Calculated properties

Compound, Symmetry, Case, Method, Remark, Result, experimental value
KS₃, "C2, monoclinic", -, mBEEF, -, volume 32.2 Å³ per atom, -
Pb5Bi2O2, P4/mmm, -, MS-B86bl, -, density of states within about 0.2 eV of the Fermi level 0.089 states/eV per atom, -
CaCd, Pnma, -, DFT (r2SCAN), -, energy of formation -0.33 eV per atom, -
V₂TiSrO₈, "P3̄m1, trigonal", "(112̄0) biaxial strain, ε∥ = +3.6%, ε⊥ = 0", DFT (PBEsol), -, "energy relative to the unstrained cell 17.37 meV/atom; mean in-plane stress, positive in tension 5.277 GPa", -
InGaSbAs, Cm, -, DFT (r2SCAN), -, volume 28.7 Å³ per atom, -
CaBaSb, "P4/nmm, tetragonal", -, hybrid DFT (HSE06), -, calculated band gap 0.00 eV, -
ordered MgAs₀.₅Sb₁.₅, "Cmc2₁, orthorhombic", -, SevenNet-l3i5 (machine-learned potential), -, lowest optical phonon at the zone centre (negative if imaginary) 27.85 cm⁻¹, -
TiNi, "P31m, trigonal", "+2% [0001] uniaxial strain, lateral dimensions fixed", DFT (r2SCAN), -, spin polarisation near the Fermi level 21.97 %; largest spin moment on one atom 0.345 μB, -
Ga₄In₃SbAs₆, "Cm, monoclinic", -2% equibiaxial strain in (001), DFT (PBEsol), -, volume 25.2 Å³ per atom, -
Mo₂VHfN₂, "Amm2, orthorhombic", -, MACE-MPA-0 (machine-learned potential), -, lowest optical phonon at the zone centre (negative if imaginary) -85.09 cm⁻¹, -
MgCa₄Te₅, "R3̄m, rhombohedral", under 6 GPa, hybrid DFT (HSE06), -, calculated band gap 1.95 eV, -
FeSi-type RuGe, -, +0.75% axial strain in the [001] direction, r²SCAN0, doubtful, calculated smallest direct gap 1.452 eV, "unstrained RuGe (B20 cubic, P213): band gap = 0.15 eV (ceramic, electrical resistivity)"
OsMg₆S₆O₂, "I4/mmm, tetragonal", -, DFT (r2SCAN), -, mean electron mass 1.72 electron masses, -
C₈H₇ClO₂Ru, "P1̄, triclinic", -, GW (G0W0 from r²SCAN), -, calculated band gap 5.10 eV, -
SrGeH₆, "R3̄m, rhombohedral", -, r²SCANh, -, calculated band gap 1.60 eV, -
ordered Mg₀.₂Hg₀.₂Zn₀.₆Se, "Imm2, orthorhombic", -, DFT (PBEsol), -, energy of formation -0.67 eV per atom, -